* gallium monosulfide (GaS) in #160, +3% (0001) biaxial strain: HSE06+D3(BJ) calculated E<sub>g</sub> 1.98 eV; vs experimental value: GaS (3-layer polytype, R3m): band gap = 2.53 eV (nanostructure, optical)